C20H28S4 [P-1] by HSE06+D3 → unit-cell parameter a 5.913 angstrom, length of lattice vector b 6.490 angstrom, unit-cell parameter c 13.32 angstrom, crystallographic density Dx 1.346 g/cm3, avg. NN distance rNN 1.187 angstrom; vs lab value: a = 6.513, b = 13.459, c = 6.114 Å (single crystal, 293.2 K, single-crystal X-ray diffraction, on the paper's own axes)
Y2LuZn6Al6 [Fmmm] by r2SCAN → E_form -0.4 eV per atom
Ce2 O6 Ti1 [P-3m1] by MACE-MPA-0 (machine-learned potential) → minimum optical phonon frequency ω_min at the Γ point (imaginary modes negative) -166.0 cm⁻¹
Ag1 Au1 La2 Mg4 [Amm2], ε_biax = +3.6% in the (010) plane by PBEsol → average DOS within approximately ±0.4 eV of the Fermi level 0.697 states/eV per atom, E(ε) − E(0) 9.118 meV per atom, average in-plane stress (tensile positive) 1.487 GPa
K3Ag2AuAs2 [C2/m], -2.4% biaxial strain in the (001) plane by PBEsol → atomic volume 26 Å³/atom
Co4 Mo1 Ni2 W1 [Cmmm], ε_biax = -2.4% in the (010) plane by r2SCAN → average DOS within approximately ±0.2 eV of the Fermi level 1.061 states/eV per atom, E(ε) − E(0) 16.89 meV per atom, average in-plane stress (tensile positive) -10.38 GPa
Ag3 Au4 Pd1 [I4/mmm], ε_biax = -1.2% in the (001) plane by EAM (force field) → atomic volume 16 Å³/atom
C4H6N6O3 [C2/c] by PBE0 → calculated VBM–CBM gap 4.2 eV
γ′-TiCo3, uniaxial [111] strain of +2.4% by CHGNet 0.3.0 (machine-learned potential) → atomic volume 12 Å³/atom; vs lab value: unstrained TiCo3 (Pm-3m): volume 11.38 Å³/atom (diffraction)
Al5 Ti3 V4 Zr4 [I4mm] by PBEsol → average DOS within approximately ±0.4 eV of the Fermi level 1.060 states/eV per atom
Ti4Cr3C2N5 [R3m] by r2SCAN → crystallographic density Dx 5.552 g/cm3, avg. NN distance rNN 2.095 angstrom, unit-cell parameter a 3.000 angstrom, unit-cell parameter c 50.82 angstrom, ⟨dNN⟩ (Ti site, 6-fold coordination) 2.121 angstrom
GeSi4C [P3m1] by HSE06 → average DOS within approximately ±0.4 eV of the Fermi level 0.175 states/eV per atom
lithium tetrachlorogallate [I-4], pressurized to 0.5 GPa by HSE06 (remark: doubtful: two programs disagree under PBEsol) → unit-cell parameter a 5.631 angstrom, unit-cell parameter c 10.13 angstrom, avg. NN distance rNN 2.216 angstrom, distance from gallium to the closest atom in its first coordination shell 2.186 angstrom, longest Ga–X distance (X = first-shell neighbor) 2.186 angstrom, relative change in volume ΔV/V0 -8.730 %
cubic CaSiO3 perovskite [Pm-3m], -2.25% biaxial strain in the (001) plane by rigid-ion Morse (force field) → E(ε) − E(0) 7.843 meV per atom, average in-plane stress (tensile positive) -5.986 GPa
Cu1 Mo1 Se3 Te1 [Pm] by rev-vdW-DF2 → crystallographic density Dx 6.658 g/cm3, avg. NN distance rNN 2.498 angstrom, unit-cell parameter a 6.175 angstrom, length of lattice vector b 3.455 angstrom, unit-cell parameter c 6.263 angstrom, lattice parameter β (conventional cell) 102.0 deg
rock-salt tin(II) telluride, uniaxial [111] strain of +0.5% by M06-2X → calculated VBM–CBM gap 2.2 eV; vs lab value: unstrained SnTe (NaCl type, Fm-3m): band gap 0.3 eV
C7H3F2P [P2_1/m] by PET-MAD-S 1.6+D3(BJ) (machine-learned potential) (remark: without LO-TO splitting) → maximum zone-center phonon frequency (no LO-TO splitting) 3236 cm⁻¹
AgNi3Cu2 [P-3m1] by PBEsol (remark: without LO-TO splitting) → maximum zone-center phonon frequency (no LO-TO splitting) 283 cm⁻¹
Al2 Mg1 O6 Pb1 [R3] by HSE06 → effective mass of electrons 0.39 m0
Heusler MnCo2Ge, ε_biax = -1.6% in the (001) plane by r2SCAN → magnetization M 1.3 μB/atom; vs lab value: unstrained MnCo2Ge (Fm-3m): saturation moment per atom 1.28 μB
V4Mo3 [I4/mmm] by r2SCAN → unit-cell parameter a 3.057 angstrom, unit-cell parameter c 21.32 angstrom, crystallographic density Dx 8.195 g/cm3, avg. NN distance rNN 2.636 angstrom
Ba1 In6 Mg2 Sr1 [C222], ε_biax = -3% in the (001) plane by r2SCAN → atomic volume 28 Å³/atom
F6 Li1 Na1 Sn1 [P312] by LDA → effective mass of electrons 0.74 m0
TiNbCu4Al2 [P4/mmm] by vdW-DF-cx → average DOS within approximately ±0.4 eV of the Fermi level 0.613 states/eV per atom, spin polarization near EF 0.92 %, maximum atom-resolved spin moment 0.534 Bohr magnetons